Zr4FeRu3Co16 (P-43m) was studied in PBEsol, where its formation energy equals -0.16 eV/atom.
Within r2SCAN, the (100) surface of HfTiNi2Si2 (Pmn21) (5.5 Å film) is found to have a density of states within about 0.2 eV of the Fermi level of 0.889 states/eV per atom.
monoclinic Cu2SiS3 (Cc) was studied in r2SCAN+SOC, where its calculated widest gap near the Fermi level equals 1.606 eV and its calculated gap between filled and empty levels equals 1.606 eV. In experiments on Cu2SiS3 (Cc), the band gap is 2.56 eV (powder).
Cd5HgTe6 (P1) was studied in r2SCAN, where its calculated widest gap near the Fermi level equals 0.854 eV and its calculated gap between filled and empty levels equals 0.854 eV.
Within vdW-DF3-opt1, tetragonal Ti4Ru5Al(101) (P4/mmm) (11.9 Å thick layer) is found to have a density of states within about 0.2 eV of the Fermi level of 0.425 states/eV per atom.
Ni_Si^{0} (site 7 of 8) in monoclinic Ti6PtNiSi8 (Pm) (32-atom supercell, referenced to the pure elements) was studied in r2SCAN, where its formation energy equals -0.13 eV.
trigonal PtPdTe3Se (P3m1) was studied in HSE06+D3(BJ) (remark: doubtful: it includes the strain energy of another functional's geometry), where its formation energy equals -0.43 eV/atom.
A sheet of TiSnS3Se (Pm) (2 layers) was studied in HSE06+D3 (remark: doubtful), where its electron affinity equals 5.39 eV.
orthorhombic Ag5Al (Pmmn) was studied in HSE06 (remark: doubtful), where its density of states within about 0.4 eV of the Fermi level equals 0.266 states/eV per atom.
Zn_Ga in tetragonal MgZrGa2 (P4/mmm) (site fraction 1/16) was studied in r2SCAN, where its lattice constant a equals 4.220 Å, its lattice constant c equals 4.001 Å, its mean distance from the doped site to its 12 nearest neighbours equals 2.921 Å and its change in volume per atom equals -0.071 %.
Within HSE06, monoclinic Mg3Se2Te(010) (Cc) (13.0 Å thick layer) is found to have a calculated smallest direct gap of 3.393 eV.
Pd substituting for Ni (next to 6 Fe and 6 Ni) in Fe2Ni7 (P-31m) (1 in 21) was studied in PBEsol, where its substitution energy equals 0.35 eV.
Within HSEsol, monoclinic Ca2AgCu2 (C2/c) is found to have a calculated band gap of 0.00 eV.
tetragonal Hf2Zr3NbN6 (P4mm) was studied in vdW-DF3-opt2 (remark: doubtful: it includes the strain energy of another functional's geometry), where its formation energy equals -1.86 eV/atom.
Within PBEsol, tetragonal PdNiCu (I4mm) is found to have a density of states within about 0.2 eV of the Fermi level of 1.357 states/eV per atom, a mean Fermi velocity of 2.558 10⁵ m/s, a spin polarisation near the Fermi level of -63.38 %, a shear modulus (Hill average) of 67.25 GPa, a Young's modulus (Hill average) of 181.1 GPa and an elastic constant C11 of 294.6 GPa.
Within DD-r2SCANH, Ca_Sr in cubic double perovskite Sr2AlTaO6 (site fraction 1/8) is found to have a calculated widest gap near the Fermi level of 6.327 eV and a calculated gap between filled and empty levels of 6.327 eV.
V_Be^{0} (site 2 of 2) in monoclinic BeCdZn2S4 (Cm) (32-atom supercell, referenced to the pure elements) was studied in PBEsol, where its formation energy equals 3.94 eV.
In_Au in monoclinic YbAu4 (C2/m) (site fraction 1/24) was studied in r2SCAN, where its substitution energy equals -0.07 eV.
Within r2SCAN+rVV10, monoclinic B6P5As (Cm) is found to have a calculated widest gap near the Fermi level of 1.315 eV and a calculated gap between filled and empty levels of 1.315 eV.
YNiGe3 (Cmmm) was studied in LDA, where its density of states within about 0.2 eV of the Fermi level equals 0.303 states/eV per atom.
orthorhombic TaMo3Rh2Co2 (Fmm2) was studied in PBEsol, where its longitudinal speed of sound in a polycrystal equals 5.950 km/s, its transverse speed of sound in a polycrystal equals 3.035 km/s and its elastic Debye temperature equals 423.1 K.
Within PET-OMAD-S (machine-learned potential), monoclinic Rh2Ga5 (C2/c) is found to have a bulk modulus of 114 GPa.
Within HSE06+D3(BJ), Se_i^{0} in triclinic HfZr3S4Se4 (P1) (24-atom supercell, referenced to the pure elements) (remark: doubtful: it includes the strain energy of another functional's geometry) is found to have a formation energy of 1.23 eV.
Within SCAN, V_Rh^{0} in hexagonal Ti5Rh3 (P63/mcm) (32-atom supercell) is found to have a density of states within about 0.4 eV of the Fermi level of 1.140 states/eV per atom.
Within r2SCAN+rVV10, Sn_P (site 3 of 5) in monoclinic In4Al4P7As (P2) (site fraction 1/14) (remark: doubtful) is found to have a net spin moment of the cell of 0.325 μB and a largest spin moment on one atom of 0.115 μB.
W_Si in gamma-Nb5Si3 (doped with 16.7% tungsten) was studied in r2SCAN, where its lattice constant a equals 7.597 Å, its lattice constant c equals 5.266 Å, its mean distance from the doped site to its 11 nearest neighbours equals 2.808 Å and its change in volume per atom equals 2.285 %.
A (0001) film of TaNb2Co9 (about 12 Å thick (on the ordered crystal's own axes), with Pt for the outermost Co) was studied in PBEsol, where its work function equals 5.45 eV.
B2 LaIn was studied in r2SCAN, where its density of states within about 0.4 eV of the Fermi level equals 0.610 states/eV per atom.
Within HSE06, Zn_Cd (4-fold site) in orthorhombic Cd2OS (Pnma) (site fraction 1/16) is found to have a calculated widest gap near the Fermi level of 1.260 eV and a calculated gap between filled and empty levels of 1.260 eV.
Within PET-MAD-S 1.6 (machine-learned potential), cubic Cs2NaScH6(110) (Fm-3m) (9.4 Å thick layer) is found to have a surface energy of 0.40 J/m2.
Within TM, Rh_In^{0} in hexagonal Ti3IrRhIn3 (P-6) (24-atom supercell, referenced to the pure elements) (remark: doubtful: it includes the strain energy of another functional's geometry) is found to have a formation energy of -0.06 eV.
Neutral antisite Mn on the Y sublattice in YMnCo4 (F-43m, no. 216) (supercell size: 24 atoms) was studied in HSE06, where its density of states within about 0.4 eV of the Fermi level equals 0.337 states/eV per atom, its spin polarisation near the Fermi level equals -24.80 %, its net spin moment of the cell equals 46.54 μB and its largest spin moment on one atom equals 4.143 μB.